Simulation summary

Compound & Symmetry & Case & Functional & Result & experimental value \\
\hline
SiRuGe & P4/nmm & - & r²SCAN & theoretical energy band gap 0.0 eV & - \\
MoP & P-6m2 & at 4 GPa & PET-OMAD-S (machine-learned potential) & B0 237 GPa & MoP (WC-type hexagonal, P-6m2): bulk modulus 213 GPa (powder, 300 K, high-pressure synchrotron XRD) \\
ordered Cd0.5Zn0.5S & P-4m2 & at 2 GPa & PBEsol+D3(BJ)+SOC & hole effective mass (harmonic mean over directions) 0.354 m_e & - \\
MoCo2Al & P4/mmm & - & SevenNet-0 (machine-learned potential) & B0 139 GPa & - \\